Calculated properties

[HSE] KTlCu2Br2Cl2 (#5) (remark: doubtful): energy of mixing from KTlCu2Cl4 and KTlCu2Br4 in the I222 structure = 3.621 meV/atom
[optB86b-vdW] boron nitride (BN) (#187), at 1.5 GPa: volume = 9 Å³/atom; vs observed: BN (F-43m) at ambient pressure: volume = 5.91 Å³/atom (diffraction)
[OFR2] Ti2PtAu (Cmmm): density of states within about 0.2 eV of the Fermi level = 1.069 states/eV per atom, mean Fermi velocity = 3.830 10⁵ m/s
[r2SCAN+SOC] La4Rh4PbSi3 (#107): density of states within about 0.4 eV of the Fermi level = 0.810 states/eV per atom
[HSE] YAlOSe2 (#129): calculated smallest direct gap = 2.174 eV
[DFT-LDA] ScZr2Al (#123): density of states within about 0.2 eV of the Fermi level = 0.983 states/eV per atom
[GGA-PBEsol] FeNi3B2 (#42) (remark: not the ground state): density of states within about 0.2 eV of the Fermi level = 0.788 states/eV per atom, spin polarisation near the Fermi level = -25.67 %, shear modulus (Hill average) = 116.0 GPa, Young's modulus (Hill average) = 304.2 GPa, largest spin moment on one atom = 1.607 μB, Poisson's ratio (Hill average) = 0.311
[HSE06+BSE] LuHfTaO6 (#102) (remark: doubtful): binding energy of the lowest direct exciton = 0.586 eV, refractive index at 589 nm with excitons = 2.202
[r2SCAN+SOC] Ta3Ir5 (#38): volume = 15 Å³/atom
[r2SCAN+D3(BJ)-ATM] Fr2AgGaF6 (#225), -0.75% biaxial strain in the (111) plane: energy relative to the unstrained cell = 0.473 meV/atom, mean in-plane stress, positive in tension = -0.573 GPa
[vdW-DF] NbSnS4 (#12): volume = 24 Å³/atom
[HSE] HfCu (#129): density of states within about 0.2 eV of the Fermi level = 0.445 states/eV per atom, mean Fermi velocity = 5.238 10⁵ m/s, shear modulus (Hill average) = 60.19 GPa, Young's modulus (Hill average) = 155.8 GPa, elastic constant C11 = 191.3 GPa, elastic constant C12 = 79.47 GPa
[GGA-PBEsol] Pd3Bi (#59): volume = 17 Å³/atom
[r²SCAN] SrGa4O7 (#15), +1.5% uniaxial strain along [010], other dimensions held: static permittivity = 9
[r²SCAN] Hf6Mo2WPd3 (#65): density of states within about 0.4 eV of the Fermi level = 0.649 states/eV per atom, highest zone-centre vibration of the computed cell = 207.9 cm⁻¹, energy of mixing from Hf2MoPd and Hf2WPd in the P4/mmm structure = 0.486 meV/atom
[r²SCAN] Mg4Pd3In (#123): energy of formation = -0.6 eV/atom
[GGA-PBEsol] Au2Ni3Sn2 (#166): volume = 15 Å³/atom
[HSE] Co3NiSi8 (#221), +3% biaxial strain in the (110) plane: calculated band gap = 0.0 eV
[GGA-PBEsol] BNbO4 (#216): lowest optical phonon at the zone centre (negative if imaginary) = 36.23 cm⁻¹, mean electronic relative permittivity = 2.833, long-wavelength refractive index (mean over directions) = 1.683, birefringence (extraordinary less ordinary index) = 0.000
[HSE] mercuric telluride (HgTe) (#194): calculated band gap = 0.0 eV; vs observed: HgTe (zincblende, F-43m): band gap = 0.0 eV (298 K, zero-gap, direct)
[SevenNet-l3i5 (machine-learned potential)] Pt2CuAl (#123): volume = 14 Å³/atom
[MS0] Al5NP3As (R3m), on the lattice of Ga5NP3As: calculated band gap = 0.5 eV
[r²SCAN] Ti4ZnInO2 (P-6m2): lattice constant a = 3.016 Å, lattice constant c = 13.78 Å, density = 6.175 g/cm³, mean distance to the nearest neighbour = 2.290 Å, shortest distance from Zn to its first shell of neighbours = 2.761 Å, longest distance from Zn to its first shell of neighbours = 3.016 Å
[PET-OMAD-S (machine-learned potential)] AgAl (#59): shear modulus (Hill average) = 45.48 GPa, Young's modulus (Hill average) = 118.2 GPa, Poisson's ratio (Hill average) = 0.300, longitudinal speed of sound in a polycrystal = 4.783 km/s, transverse speed of sound in a polycrystal = 2.556 km/s, elastic Debye temperature = 336.8 K